DFT results

DFT-PBE gives a sheet of BiScSb2Se2Te4 (uniaxially strained by +3% along a shortest lattice vector) a lattice constant a of 4.315 Å, a lattice constant b of 7.352 Å, a mean distance to the nearest neighbour of 2.858 Å, a height between the outermost atoms of 7.054 Å, a shortest distance from Se to its first shell of neighbours of 2.703 Å and a longest distance from Se to its first shell of neighbours of 3.366 Å.

DFT-PBEsol predicts that Ag2CuSn (Pmm2) has a lattice constant a of 4.616 Å, a lattice constant b of 5.856 Å, a lattice constant c of 4.977 Å, a density of 9.826 g/cm³ and a mean distance to the nearest neighbour of 2.819 Å.

DFT-PBEsol gives CaZn2P2 (P-3m1) a lattice constant a of 3.987 Å, a lattice constant c of 6.732 Å, a density of 4.171 g/cm³, a mean distance to the nearest neighbour of 2.506 Å, a shortest distance from Zn to its first shell of neighbours of 2.408 Å and a longest distance from Zn to its first shell of neighbours of 2.503 Å. In the lab, it shows a = 4.038, c = 6.836 Å (trigonal P-3m1 Zintl phase, powder X-ray diffraction refinement).

DFT-PBE predicts that TiWO4 (Cmmm) ([100] axis strained uniaxially by +3%) has a lattice constant a of 6.885 Å, a lattice constant b of 6.940 Å, a lattice constant c of 2.838 Å, a density of 7.243 g/cm³, a mean distance to the nearest neighbour of 2.013 Å and a shortest distance from W to its first shell of neighbours of 2.007 Å.

DFT-PBEsol gives copper gallium sulfide (P4/mmm) ([001] axis strained uniaxially by +1%) a lattice constant a of 3.521 Å, a lattice constant c of 4.960 Å, a density of 5.331 g/cm³, a mean distance to the nearest neighbour of 2.480 Å, a shortest distance from Ga to its first shell of neighbours of 2.480 Å and a longest distance from Ga to its first shell of neighbours of 2.490 Å. Experimentally, unstrained CuGaS2 (gallite, chalcopyrite type, I-42d) has a density of 4.37 g/cm³ (from X-ray cell).

DFT-PBEsol gives HfSi5C5Sn (P3m1) (under an applied pressure of 5 GPa) a lattice constant a of 3.121 Å, a lattice constant c of 17.84 Å, a density of 5.493 g/cm³, a mean distance to the nearest neighbour of 1.950 Å, a shortest distance from Si to its first shell of neighbours of 1.828 Å and a longest distance from Si to its first shell of neighbours of 1.914 Å.

PBE+D3(BJ) gives WReS4 (P-6m2) a lattice constant a of 3.146 Å, a lattice constant c of 12.01 Å, a density of 8.038 g/cm³ and a mean distance to the nearest neighbour of 2.403 Å.

DFT-PBE gives ScVC2 (R-3m) (+1.5% biaxial strain in the (0001) plane) a lattice constant a of 3.120 Å, a lattice constant c of 15.27 Å, a density of 4.642 g/cm³, a mean distance to the nearest neighbour of 2.169 Å, a shortest distance from V to its first shell of neighbours of 2.129 Å and a longest distance from V to its first shell of neighbours of 2.129 Å.

DFT-PBEsol gives Fe3VN (P4/mmm) (remark: doubtful) a lattice constant a of 3.662 Å, a lattice constant c of 3.832 Å, a density of 7.512 g/cm³, a mean distance to the nearest neighbour of 2.000 Å, a shortest distance from V to its first shell of neighbours of 1.916 Å and a longest distance from V to its first shell of neighbours of 1.916 Å.

DFT-r2SCAN gives a sheet of ordered W0.5Mo0.5S1.5Se0.5 (uniaxial strain ε_yy = -0.8%, y in-plane and ⊥ shortest lattice vector) a lattice constant a of 3.225 Å, a lattice constant b of 5.523 Å, a mean distance to the nearest neighbour of 2.419 Å, a height between the outermost atoms of 3.270 Å, a shortest distance from Mo to its first shell of neighbours of 2.406 Å and a longest distance from Mo to its first shell of neighbours of 2.528 Å.

DFT-PBEsol predicts that GeZnO2 (P3m1) (under an applied pressure of 10 GPa) has a lattice constant a of 3.022 Å, a lattice constant c of 18.31 Å, a density of 5.849 g/cm³, a mean distance to the nearest neighbour of 1.971 Å and a mean distance from the Ge site to its 4 nearest neighbours of 2.127 Å.

DFT-PBEsol gives Ni2CaO4 (I41/a) a lattice constant a of 5.607 Å, a lattice constant c of 9.452 Å, a density of 4.949 g/cm³, a mean distance to the nearest neighbour of 1.890 Å, a shortest distance from Ca to its first shell of neighbours of 2.405 Å and a longest distance from Ca to its first shell of neighbours of 2.431 Å.

DFT-PBEsol predicts that LiFe6Ga4 (R-3m) (-3% biaxial strain in the (0001) plane) has a lattice constant a of 4.840 Å, a lattice constant c of 19.63 Å, a density of 7.766 g/cm³, a mean distance to the nearest neighbour of 2.405 Å, a shortest distance from Fe to its first shell of neighbours of 2.364 Å and a longest distance from Fe to its first shell of neighbours of 2.719 Å.

DFT-PBE predicts that Fe12Pr2P7 (P-6) has a lattice constant a of 9.049 Å and a lattice constant c of 3.696 Å.

DFT-PBE gives Ga9Fe2Y3 (C2/m) a lattice constant a of 13.06 Å, a lattice constant b of 9.459 Å, a lattice constant c of 4.233 Å and a β of the conventional cell of 108.7 °.

DFT-PBEsol gives Sn3Si4Ge7 (R3m) (R3m-type order, 29% pairs of dissimilar atoms) a lattice constant a of 4.088 Å, a lattice constant c of 70.31 Å, a density of 4.781 g/cm³ and a mean distance to the nearest neighbour of 2.456 Å.

DFT-PBE predicts that kesterite CZTSe has a lattice constant a of 5.769 Å, a lattice constant c of 11.53 Å, a density of 5.426 g/cm³ and a mean distance to the nearest neighbour of 2.468 Å. Experiment gives it a = 5.693 Å (neutron powder diffraction) and a density of 5.67 g/cm³.

PBE+U predicts that VCdNaF6 (P-31c) has a lattice constant a of 5.555 Å and a lattice constant c of 9.425 Å.

DFT-PBE predicts that Li4CS6O (P31m) has a lattice constant a of 5.668 Å, a lattice constant c of 6.808 Å, a density of 2.175 g/cm³ and a mean distance to the nearest neighbour of 2.046 Å.

DFT-PBEsol gives manganese arsenide (P63/mmc) a lattice constant a of 3.573 Å, a lattice constant c of 5.349 Å, a density of 7.294 g/cm³ and a mean distance to the nearest neighbour of 2.458 Å. In the lab, it shows a = 3.724, c = 5.706 Å (α, NiAs type) and a density of 6.17 g/cm³ (powder, 293 K).

DFT-PBEsol gives tetragonal BTO a lattice constant a of 3.963 Å, a lattice constant c of 4.061 Å, a density of 6.073 g/cm³, a mean distance to the nearest neighbour of 2.086 Å, a shortest distance from Ti to its first shell of neighbours of 1.838 Å and a longest distance from Ti to its first shell of neighbours of 2.223 Å. As measured, it has a = 4, c = 4.03 Å (tetragonal perovskite (E2_1)) and a density of 6.02 g/cm³ (tetragonal, calculated from crystal structure).

DFT-PBEsol gives MnFe2Pd3Ni6 (Pm) (+0.75% uniaxial strain along [001]) a lattice constant a of 5.143 Å, a lattice constant b of 3.604 Å, a lattice constant c of 8.157 Å, a density of 9.721 g/cm³, a mean distance to the nearest neighbour of 2.493 Å and a shortest distance from Pd to its first shell of neighbours of 2.501 Å.

DFT-PBEsol gives ordered InSe0.125S0.5Te0.375 (Cmm2) a lattice constant a of 6.761 Å, a lattice constant b of 11.43 Å, a lattice constant c of 11.21 Å, a density of 5.782 g/cm³ and a mean distance to the nearest neighbour of 2.762 Å.

DFT-PBEsol gives AlInCO (P3m1) (biaxial ε_∥ = -2.4%, (0001) plane) a lattice constant a of 3.337 Å, a lattice constant c of 5.502 Å, a density of 5.314 g/cm³, a mean distance to the nearest neighbour of 1.983 Å, a shortest distance from Al to its first shell of neighbours of 1.920 Å and a longest distance from Al to its first shell of neighbours of 1.979 Å.